How well do first-principles methods describe BiNiO3 (P-1)?

Curie-Weiss temperature
- calculated, DFT (r2SCAN): -337 K
- lab: -262 K (perovskite)

Band gap
- calculated, hybrid DFT (HSE06): 1.52 eV
- calculated, r2SCANh: 1.36 eV
- calculated, r2SCAN+U+rVV10: 0.81 eV
- calculated, r2SCAN+U: 0.89 eV
- calculated, GW (G0W0@r2SCAN): 0.95 eV
- lab: 1.1 eV (triclinic distorted perovskite, powder, soft X-ray emission and absorption)

Curie temperature
- calculated, DFT (r2SCAN): 252 K
- lab: 290 K (perovskite)